crystal & symmetry & system & experiment & method & result \\
\hline
GeSiTe$_{3}$ & P$\bar{3}$1m & 300 K & - & r2SCAN+rVV10 & median heat-carrier speed in the least thermally conductive direction 1.2 km s⁻¹; median phonon scattering time for heat-carrying modes in the direction of poorest heat conduction 36 ps \\
BaZr$_{2}$O$_{5}$ & C2/m & electron transport & - & r2SCAN+SOC & 600 K Seebeck coefficient when doped to 1e+18 carriers per cubic centimeter -616 μV/K; 600 K Seebeck coefficient when doped to 1e+19 carriers per cubic centimeter -418 μV/K; 600 K Seebeck coefficient when doped to 1e+20 carriers per cubic centimeter -225 μV/K; 600 K Seebeck coefficient when doped to 1e+21 carriers per cubic centimeter -67 μV/K \\
Nd4O4Se3 & Amm2 & - & - & r2SCAN meta-GGA & Raman shift Δν̃ of the most intense peak 215 cm-1; integrated intensity of the strongest Raman line as a percentage of the total 76; scattering efficiency of the most intense Raman band 160000 ×10⁻⁹ per cm per sr; total Raman scattering efficiency 220000 ×10⁻⁹ per cm per sr; ⟨ε$_{∞}$⟩ 7.30 \\
AgInGeTe$_{4}$ & I$\bar{4}$ & electron transport & - & HSE06+SOC & (PF/τ)_max (300 K, abs(S) ≥ 100 μV/K) 7.5 ×10¹⁰ W/(m K² s) \\
Cu2Al2TeS3 & C2 & - & - & r2SCAN+SOC & undoped Seebeck coefficient α at 900 K (scattering rate ∝ DOS) -884 μV/K \\
BaMoO$_{4}$ & I4$_{1}$/amd & - & BaMoO4 (scheelite, tetragonal, I41/a): formation enthalpy = -1548 kJ/mol (powder, 298.15 K, solution calorimetry) & r2SCAN meta-GGA & enthalpy of formation -2.73 eV atom⁻¹ \\
TaS$_{4}$ & C2/c & 300 K & - & r2SCAN+rVV10 & phonon frequency at which cumulative κ$_{lat}$ reaches 50% of the total 40 cm-1; phonon frequency at which cumulative κ$_{lat}$ reaches 90% of the total 104 cm-1 \\
columbite-type NiV$_{2}$O$_{6}$ & - & 300 K & - & r2SCAN+U & lattice contribution to the thermal conductivity along a within one grain of size 100 nm 3.7 W m⁻¹ K⁻¹; lattice thermal conductivity along the b axis within a single 100 nm grain 3.7 W m⁻¹ K⁻¹; c-axis lattice thermal conductivity of a single 100 nm grain 6.0 W m⁻¹ K⁻¹ \\
Ta$_{2}$Se & P4/nmm & - & - & r2SCAN meta-GGA & electrical resistivity at 300 K 140.0 μΩ-cm \\
AgInGeSe4 & I-4 & holes & - & r2SCAN+SOC & 600 K Seebeck coefficient when doped to 1e+18 carriers per cubic centimeter 735 μV/K; 600 K Seebeck coefficient when doped to 1e+19 carriers per cubic centimeter 538 μV/K; 600 K Seebeck coefficient when doped to 1e+20 carriers per cubic centimeter 349 μV/K; 600 K Seebeck coefficient when doped to 1e+21 carriers per cubic centimeter 179 μV/K \\
Ba$_{2}$Sr$_{2}$Bi$_{2}$O & I4/mmm & - & - & r2SCAN+rVV10 & one-dimensional r.m.s. amplitude of vibration of barium atoms at 298 K 0.117 Å; one-dimensional r.m.s. amplitude of vibration of strontium atoms at 298 K 0.101 Å; one-dimensional r.m.s. amplitude of vibration of bismuth atoms at 298 K 0.101 Å; one-dimensional r.m.s. amplitude of vibration of oxygen atoms at 298 K 0.143 Å \\
CaAl$_{2}$SiN$_{4}$ & Pmn2$_{1}$ & - & - & r2SCAN meta-GGA & one-dimensional r.m.s. amplitude of vibration of calcium atoms at 0 K 0.045 Å; one-dimensional r.m.s. amplitude of vibration of aluminum atoms at 0 K 0.043 Å; one-dimensional r.m.s. amplitude of vibration of silicon atoms at 0 K 0.039 Å; one-dimensional r.m.s. amplitude of vibration of nitrogen atoms at 0 K 0.050 Å \\